Crystal & Symmetry & System & Functional & Remark & Result & experimental value \\
\hline
YBiO$_2$Se & Cmcm, No. 63 & +2.4% biaxial strain in the (100) plane, other dimensions held & HSE06 & - & theoretical VBM–CBM gap 2.08 eV & - \\
Y2CBrCl & Cm & R3m order & vdW-DF2 & doubtful: it includes the strain energy of another functional's geometry & ΔE relative to the P1 configuration 2.080 meV/atom & - \\
ordered Ga$_{0.5}$Al$_{0.5}$N & Cm, No. 8 & - & r2SCAN & - & directionally averaged hole effective mass (harmonic mean) 0.649 mₑ & - \\
HoBi2O4Cl & P4/mmm & - & PBEsol & - & a-axis length 3.840 Å; cell length c 8.840 Å; density 8.692 g/cc; avg. NN distance r$_{NN}$ 2.379 Å & a = 3.849, c = 8.885 Å (diffraction) \\
ordered Ta$_{1.5}$Nb$_{0.5}$WRu & Pmm2, No. 25 & - & r2SCAN & - & DOS within ~0.2 eV of E$_F$ 0.370 states/eV per atom & - \\
Co$_2$ZnSn$_4$ & R$\bar{3}$m, No. 166 & - & PET-OMat-S (machine-learned potential) & - & elastic constant C$_{44}$ 32.94 GPa; Poisson's ratio (Voigt–Reuss–Hill average) 0.328; longitudinal acoustic velocity (polycrystalline average) 4.012 km/s; transverse acoustic velocity v$_T$ in polycrystalline form 2.029 km/s; Debye temperature derived from elastic moduli 250.8 K & - \\
ordered CsMgZn$_3$As$_{1.5}$P$_{1.5}$ & Fmm2, No. 42 & Fmm2 order with 57% unlike pairs & HSE06 & - & theoretical VBM–CBM gap 1.07 eV & - \\
ordered HgSe$_{0.125}$Te$_{0.875}$ & Pmm2, No. 25 & +2.4% biaxial strain in the (001) plane, other dimensions held & PBEsol & - & theoretical VBM–CBM gap 0.00 eV & - \\
NbAl$_6$ & C2/m, No. 12 & +1.6% uniaxial strain along [001], other dimensions held & PBEsol & - & DOS within ~0.2 eV of E$_F$ 0.482 states/eV per atom; E$_{strained}$ − E$_{unstrained}$ 2.476 meV/atom; uniaxial stress σ (positive in tension) 3.042 GPa & - \\
Ti$_6$PdSe$_2$ & P$\bar{6}$2m, No. 189 & - & PBEsol & - & DOS within ~0.2 eV of E$_F$ 0.597 states/eV per atom; G$_H$ 68.53 GPa; Young's modulus (Voigt–Reuss–Hill average) 177.7 GPa; elastic constant C$_{11}$ 242.4 GPa; elastic constant C$_{12}$ 108.3 GPa; elastic constant C$_{13}$ 99.78 GPa & - \\
SnZn4SSe4 & R3m & - & MACE-MPA-0 (machine-learned potential) & doubtful: it includes the strain energy of another functional's geometry & formation energy per atom -0.41 eV per atom & - \\
CrRu8 & I4/mmm & - & HSE03 & - & DOS within ~0.2 eV of E$_F$ 0.910 states/eV per atom & - \\
Ge2H8N2 & P21/c & - & HSE06+D3 & - & density 2.208 g/cc; avg. NN distance r$_{NN}$ 1.273 Å; a-axis length 5.479 Å; b-axis lattice constant 6.219 Å; cell length c 8.799 Å; lattice parameter β (conventional cell) 114.5 degrees & - \\
CaCuAsF & P4/nmm, No. 129 & - & r2SCAN+D3(BJ) & - & average volume per atom 16.0 Å³ per atom & - \\
ordered Cs$_{0.25}$K$_{0.25}$Na$_{0.5}$MgBi & I4mm, No. 107 & - & HSE06 & - & theoretical VBM–CBM gap 0.67 eV & - \\
LaCuO$_3$ & Pm$\bar{3}$m, No. 221 & at 4 GPa & vdW-DF3-opt2 & - & average volume per atom 11.2 Å³ per atom & LaCuO3 (P4/mmm) at ambient pressure: volume 11.59 Å³/atom (diffraction) \\